r²SCAN+D3(BJ) run on GaNbO4 (Cmcm) finished: ε(0) = 9.9
PBEsol run on Zr4Rh4BiSb3 (P-43m) (remark: doubtful) finished: ε(0) = 23.3
PBEsol run on Mg₂BeS₃ (Cc), +4.5% shear strain between [010] and [001] finished: ε(0) = 7.4
r²SCAN run on Na₂PbHgCl₆ (R3), +1.5% uniaxial strain along [1-100] finished: ε(0) = 12.6
PBEsol run on Hf₂N₂Se (P6₃/mmc) finished: ε(0) = 21.3
PBEsol run on BaHgO2 (P63/mmc) finished: ε(0) = 8.5
PBEsol run on SrZn2F6 (P-31m) finished: ε(0) = 7.9
r²SCAN+D3(BJ) run on BiInO₂S (P4mm) finished: ε(0) = 47.4
PBEsol run on Li₃OI (Pm-3m) finished: ε(0) = 11.9
PBEsol run on ullmannite-type IrBiS (remark: doubtful) finished: ε(0) = 31.3
PBEsol run on CaIn₂SnO₆ (R3), +1.5% biaxial strain in the (10-10) plane, other dimensions held finished: ε(0) = 13.1
PBEsol run on CaAl₂S₄ (I422) finished: ε(0) = 12.3
PBEsol run on fergusonite LuTaO₄ (C2/c), -1.5% uniaxial strain along [001], other dimensions held finished: ε(0) = 19.4; vs experiment: unstrained LuTaO4 (M'-type fergusonite, P2/a, P2/c): static permittivity 16.2 (ceramic, 300 K, infrared reflectivity fit)
r²SCAN+D3(BJ)-ATM run on In2Ge2O7 (Fd-3m) finished: ε(0) = 19.2
r²SCAN run on ZrTiGe₂O₈ (I-4) finished: ε(0) = 23.5
r²SCAN run on Rb2MgH4 (I4/mmm) finished: ε(0) = 7.4
r²SCAN run on CdSnTeO₆ (P312) finished: ε(0) = 10.3
PBEsol run on Mg₄CdTe₅ (I-4m2) finished: ε(0) = 8.5
r²SCAN run on Sr2AlO3H (I4mm) finished: ε(0) = 11.2
PBEsol run on SrLaAsS (R3m), +1.8% shear strain between [11-20] and [0001] (remark: doubtful) finished: ε(0) = 23.2
r²SCAN run on ZnCu₂SiS₄ (Pmn2₁) finished: ε(0) = 8.8
PBEsol run on K₂GeSeTe (P2₁/m) (remark: doubtful) finished: ε(0) = 12.9
PBEsol run on Ag₂TlBiCl₆ (R3) finished: ε(0) = 14.0
r²SCAN run on Ba₄SbICl₄ (Cm) finished: ε(0) = 9.2